Calculated properties

Crystal; Space group; measured; Method; Mean atomic volume [Å³ per atom]
monoclinic Ta3Nb2VAs3P3; C2; -; PET-OMat-S (machine-learned potential); 16.5
monoclinic C2MgN2Se2; P21/c; -; rVV10; 19.7
hexagonal YF3; P63/mmc; YF3 (Pnma): volume = 11.95 Å³/atom (diffraction); PET-MAD-S 1.6 (machine-learned potential); 11.6
hexagonal LaTlSeTe; P-6m2; -; r²SCAN; 35.3